{"compound": "ZnCuMg", "space_group": "Imma, #74", "system": "+0.8% biaxial strain parallel to (001)", "method": "PET-MAD-S 1.6 (machine-learned potential)", "cell volume per atom [Å³/atom]": 14.9}
{"compound": "WHfCN", "space_group": "P4/mmm", "method": "MS2", "cell volume per atom [Å³/atom]": 11.0}
{"compound": "NbNaN2", "space_group": "R-3m, #166", "system": "ε_[1-100] = +1%, uniaxial", "method": "DFT-r2SCAN", "cell volume per atom [Å³/atom]": 12.0}
{"compound": "Zn4CdTe5", "space_group": "I-4m2, #119", "method": "bond-order (force field)", "cell volume per atom [Å³/atom]": 28.6}
{"compound": "MnMgTe2", "space_group": "Cm, #8", "system": "ε_[001] = +0.75%, uniaxial", "method": "DFT-PBEsol", "cell volume per atom [Å³/atom]": 31.5}
{"compound": "calcite-type InBO3", "space_group": "R-3c", "expt.": "volume 10.36 Å³/atom (296 K, diffraction)", "method": "DFT-PBEsol", "cell volume per atom [Å³/atom]": 10.5}
{"compound": "HfSSe", "space_group": "P6_3mc, #186", "method": "PBE+D3(BJ)", "remark": "doubtful", "cell volume per atom [Å³/atom]": 23.2}
{"compound": "Be12Ti", "space_group": "I4/mmm", "system": "+1.5% biaxial strain in the (100) plane", "method": "MACE-MPA-0 (machine-learned potential)", "cell volume per atom [Å³/atom]": 8.8}
{"compound": "KLaHfTiO6", "space_group": "Pmm2", "system": "+2.4% biaxial strain in the (100) plane", "method": "DFT-PBEsol", "cell volume per atom [Å³/atom]": 13.3}
{"compound": "Sn2NiPdCu4", "space_group": "Pmm2, #25", "method": "MACE-MPA-0 (machine-learned potential)", "cell volume per atom [Å³/atom]": 14.4}
{"compound": "Ca2F3Cl", "space_group": "R3m", "system": "at 4 GPa", "method": "PET-MAD-S 1.6 (machine-learned potential)", "cell volume per atom [Å³/atom]": 15.7}
{"compound": "cubic aluminum phosphide", "method": "DFT-r2SCAN", "cell volume per atom [Å³/atom]": 20.6}
{"compound": "beta-chromium(III) phosphate", "expt.": "CrPO4 (Imma): volume 11.74 Å³/atom (diffraction)", "method": "DFT-PBEsol", "remark": "not the ground state", "cell volume per atom [Å³/atom]": 10.2}
{"compound": "Sn4SiC3", "space_group": "Pmm2, #25", "method": "PET-OMat-S (machine-learned potential)", "cell volume per atom [Å³/atom]": 19.4}
{"compound": "ScLiCs2Cl6", "space_group": "Fm-3m, #225", "system": "at p = 4 GPa", "expt.": "ScLiCs2Cl6 (R-3m) at ambient pressure: volume 27.66 Å³/atom (diffraction)", "method": "SevenNet-l3i5 (machine-learned potential)", "cell volume per atom [Å³/atom]": 24.6}
{"compound": "Mg3Au", "space_group": "P63/mmc", "system": "-1.6% biaxial strain in the (0001) plane", "expt.": "unstrained Mg3Au (P63/mmc): volume 19.72 Å³/atom (diffraction)", "method": "SevenNet-l3i5 (machine-learned potential)", "cell volume per atom [Å³/atom]": 20.1}
{"compound": "Zr2Hf2C3N", "space_group": "R3m, #160", "system": "ε_[0001] = +1.5%, uniaxial", "method": "DFT-PBE", "cell volume per atom [Å³/atom]": 12.7}
{"compound": "GaIn3P4", "space_group": "R3m, #160", "system": "ε_[0001] = +1%, uniaxial", "method": "DFT-PBE", "cell volume per atom [Å³/atom]": 25.2}
{"compound": "CrPb2N2", "space_group": "I4/mmm, #139", "method": "rev-vdW-DF2", "cell volume per atom [Å³/atom]": 19.4}
{"compound": "InMgLi2", "space_group": "Fm-3m, #225", "method": "MS2", "cell volume per atom [Å³/atom]": 18.4}
{"compound": "Pb2ZrTiO6", "space_group": "Amm2", "system": "-1.5% biaxial strain in the (001) plane", "method": "MACE-MPA-0 (machine-learned potential)", "cell volume per atom [Å³/atom]": 15.0}
{"compound": "VAuCGe", "space_group": "R3m, #160", "method": "PET-OMat-S (machine-learned potential)", "cell volume per atom [Å³/atom]": 17.1}
{"compound": "BiTlCs2Cl6", "space_group": "Fm-3m, #225", "method": "DFT-PBE", "cell volume per atom [Å³/atom]": 38.8}
{"compound": "Al4P2AsSb", "space_group": "Pmm2, #25", "method": "DFT-PBEsol", "cell volume per atom [Å³/atom]": 23.0}